First-principles data

When Ag$_5$Li$_2$ (C2/m, No. 12) is calculated with PBE, the average volume per atom is 17.1 Å³/atom.

We ran WC on gold and found that its density of states within about 0.4 eV of the Fermi energy is 0.307 states/eV per atom.

We ran PBEsol on manganese (Im$\bar{3}$m, No. 229) (remark: doubtful) and found that its lattice parameter a is 2.748 angstrom, its density is 8.789 g cm⁻³, its ⟨d$_{NN}$⟩ is 2.380 angstrom and its mean Mn–neighbor distance (8 nearest neighbors) is 2.380 angstrom. Experimentally, Mn (complex cubic, I-43m) has a density of 7300 kg/m³ (293 K).

We ran PET-OMat-S (machine-learned potential) on Ni$_2$GeSi (P2$_1$, No. 4) and found that its average volume per atom is 12.3 Å³/atom.

We ran PBE on the (100) surface of MnP-type WP (Pnma) (8.6 Å film) and found that its ⟨d$_{NN}$⟩ is 2.451 angstrom, its slab thickness between the outermost nuclei is 7.494 angstrom and its minimum nearest-neighbour distance is 2.420 angstrom.

When the (110) surface of rock-salt rubidium hydride (8.4 Å film) is calculated with PBEsol, the calculated min. direct gap is 2.616 eV. When bulk RbH (Fm-3m) is measured, the band gap is 4.91 eV (powder, optical transmission).

We ran LDA on Zn substituting for Al (next to 1 As and 3 Sb) in Al2AsSb (R3m) (under +1.5% of biaxial strain in the (0001) plane ({111} on the underlying cubic axes), 1 in 14) and found that its lattice parameter a is 4.225 angstrom, its unit-cell parameter c is 20.34 angstrom, its ⟨d$_{NN}$⟩ (dopant site, 4-fold coordination) is 2.536 angstrom and its ΔV/V (per-atom volumes) is 0.321 %.

When a sheet of CdCl2 (R-3m) (1 layer) is calculated with PBE+D4, the energy of cleavage is 0.19 J/m2.

When SrCa2F6 (I4/mmm) is calculated with LDA, the calculated electronic band gap is 6.75 eV.

We ran PBEsol on Ga$_3$InP$_2$As$_2$ (Fmm2, No. 42) and found that its average volume per atom is 22.9 Å³/atom.

When a 2D slab of SnSSe (P2$_1$/m, No. 11) (1 layer) is calculated with r2SCAN, the E$_{vac}$ − E$_{CBM}$ is 5.19 eV.

When the (001) surface of rock-salt zirconium nitride (18.2 Å film) is calculated with PW91, the density of states within about 0.2 eV of the Fermi energy is 0.308 states/eV per atom.